According to vdW-DF-C09, Mn4GaAl [Cmmm, No. 65] (-2.4% (001) biaxial strain) has a calculated electronic band gap of 0.00 eV.
At the mBJ level, Ag2In2TeSe3 [C2, No. 5] shows a calculated electronic band gap of 1.02 eV.
At the GW (G₀W₀@HSE06) level, CdGaAsS [R3m] (+1% biaxial strain in the (0001) plane) shows a calculated electronic band gap of 1.71 eV.
According to DD-RSH-CAM+SOC, Ba2Cu2Cd2S5 [C2/m] (-1% uniaxial strain along [001]) has a calculated electronic band gap of 2.71 eV. Measurements on unstrained Ba2Cu2Cd2S5 (C2/m) find a band gap of 2.21 eV (UV-vis diffuse reflectance).
According to r²SCAN+rVV10, ZnTe [C2/m, No. 12] has a calculated electronic band gap of 1.23 eV. In experiments on ZnTe (phase not stated), the band gap is 2.26 eV (300 K, direct; zincblende and wurtzite not distinguished).
At the PBEsol+D3(BJ) level, RbCuO2 [Cmcm, No. 63] shows a calculated electronic band gap of 0.76 eV.
According to HSE06, Hg4SSeTe2 [R3m] (on the lattice of Cd4SSeTe2) has a calculated electronic band gap of 0.00 eV.
At the DD-RSH-CAM level, B3 ZnO (-2.4% strain applied along the [110] axis) shows a calculated electronic band gap of 3.73 eV. Experiment gives unstrained ZnO (zinc blende, F-43m) a band gap of 3.27 eV.
According to HSE06, Hg4ZnS5 [I-4m2] (-0.5% uniaxial strain along [100]) has a calculated electronic band gap of 0.74 eV.
According to r²SCAN+SOC, Ta2Nb4MoW5 [I4/mmm] has a calculated electronic band gap of 0.00 eV.
At the HSE06+D3(BJ) level, Li3PO4 [P-3m1, No. 164] shows a calculated electronic band gap of 7.55 eV. Measurements on Li3PO4 (Pnma) find an optical gap of 8.16 eV (single crystal, 293 K, optical absorption edge at K = 100 cm-1).
At the rev-vdW-DF2 level, Lu3CuO6 [P-1, No. 2] shows a calculated electronic band gap of 0.49 eV.
At the B3LYP+SOC level, CsRbBr2F2 [I4mm, No. 107] (P = 2 GPa) shows a calculated electronic band gap of 3.85 eV.
According to r²SCAN, Ca2Cu4SeO3 [Cm] has a calculated electronic band gap of 0.00 eV.
According to HSE06, Ca2ScRuO6 [Fm-3m, No. 225] (remark: not the ground state) has a calculated electronic band gap of 1.80 eV.
At the WC level, Heusler TiRu2Si shows a calculated electronic band gap of 0.00 eV. Measurements on TiRu2Si (Fm-3m) find a band gap of 0.24 eV (polycrystal).